Calculated properties

Task: estimate the GGA-PBE result for a freestanding sheet of Zr2VS4Se2.
Answer: net spin moment 0.12 Bohr magnetons per atom

Q: What does PET-OMat-S (machine-learned potential) give for ordered Mg2Ge0.5Si0.5O4 (P3m1, #156)?
A: The incompressibility is 108 GPa.

Q: What does GGA-PBE give for Cu2Te (F-43m, #216)?
A: The density of electronic states g(E) within roughly 0.2 eV on either side of the Fermi level is 0.259 states/eV per atom and the mean Fermi speed is 4.688 10⁵ m/s.

Task: estimate the GGA-PBEsol result for niningerite (MgS) (+2% biaxial strain in the (001) plane, other dimensions held).
Answer: average electron effective mass 0.35 m_0

Q: What does rVV10 give for 2H-WTe2?
A: The incompressibility is 40 GPa.

Task: estimate the GGA-PBEsol result for Fe3Co2 (Fmmm, #69).
Answer: volume per atom 10.9 Å^3/atom

As measured, HgSe (F-43m) has a static permittivity of 25.6.
Q: What does GGA-PBE give for HgSe (P3221, #154) (remark: doubtful)?
A: The static dielectric constant κ is 18.6.

Q: What does rVV10 give for Ge2Ga2Te5 (P-3m1, #164)?
A: The volume per atom is 28.5 Å^3/atom.

As measured, In0.5Ga0.5As (alloy) has a band gap of 0.8 eV (polycrystal, 100 K, direct, n = 5e16 to 2.5e18 cm-3, photoconductivity).
Q: What does mBJ give for ordered In0.5Ga0.5As (P-4m2, #115) (on the lattice of InGaSb2)?
A: The theoretical band gap is 0.00 eV.

Q: What does GGA-PBEsol give for LaBiGa2O6 (I-42m, #121)?
A: The directional harmonic mean hole mass ⟨1/mh*⟩⁻¹ is 1.415 m_0.

When unstrained SiO2 (phase not stated) is measured, the band gap is 9.0 eV (indirect).
Q: What does HSE06@PBE give for moganite (SiO2) (C2/c, #15) (+1% uniaxial strain along [001])?
A: The theoretical band gap is 7.74 eV.

Q: What does PET-MAD-S 1.6+D3(BJ) (machine-learned potential) give for KSbS2 (R-3m, #166)?
A: The C44 is 30.22 GPa, the polycrystalline Poisson's ratio ν (Hill average) is 0.247, the longitudinal sound velocity vl (polycrystalline) is 4.586 km s⁻¹, the shear sound speed (polycrystalline) is 2.659 km s⁻¹ and the ΘD (elastic) is 297.4 K.

Task: estimate the GGA-PBEsol result for ordered MgS0.1Se0.8Te0.1 (Cm, #8).
Answer: volume per atom 26.4 Å^3/atom

Task: estimate the WC result for CuH2 (P42/mnm).
Answer: density of electronic states g(E) within roughly 0.2 eV on either side of the Fermi level 0.155 states/eV per atom

Task: estimate the MACE-MPA-0 (machine-learned potential) result for Rb3NbO8 (I-42m, #121) (-1% biaxial strain in the (100) plane).
Answer: volume per atom 17.5 Å^3/atom

Experimentally, YAlO3 (P63/mmc) at ambient pressure has a volume of 12.34 Å³/atom (diffraction).
Task: estimate the GGA-PBEsol result for cubic perovskite YAlO3 (at 20 GPa).
Answer: volume per atom 9.1 Å^3/atom

Task: estimate the LDA result for ordered Ga1.5Al0.5O3 (Cm, #8) (-1.5% biaxial strain in the (001) plane).
Answer: average electron effective mass 0.28 m_0

Q: What does GGA-PBEsol give for RbPF6 (R-3, #148)?
A: The theoretical Eg^dir is 7.260 eV.

Q: What does WC give for CdAuP3 (C2/m, #12)?
A: The volume per atom is 19.9 Å^3/atom.

When Sb2Te3 (R-3m) is measured, the bulk modulus is 36.1 GPa (alpha, rhombohedral, powder, equation of state from earlier experiments).
Q: What does rev-vdW-DF2 give for Sb2Te3 (R-3m, #166)?
A: The incompressibility is 34 GPa.

When NbC (cubic face-centered, Fm-3m) is measured, the formation enthalpy is -33.7 kcal/mol.
Q: What does GGA-PBEsol give for NbC (P-6m2, #187)?
A: The E_form is -0.21 eV atom⁻¹.

Q: What does GGA-PBEsol give for Ba2TiTaO6 (P4/mmm, #123) (-2.4% biaxial strain in the (100) plane)?
A: The volume per atom is 12.8 Å^3/atom.

Q: What does GGA-PBEsol give for ordered In0.5Ga0.5Sb (P3m1, #156)?
A: The incompressibility is 45 GPa.

In experiments on NbO2 (I41/a), the formation enthalpy is -794 kJ/mol, or -2.74 eV/atom.
Task: estimate the LDA result for NbO2 (Pa-3, #205).
Answer: E_form -2.71 eV atom⁻¹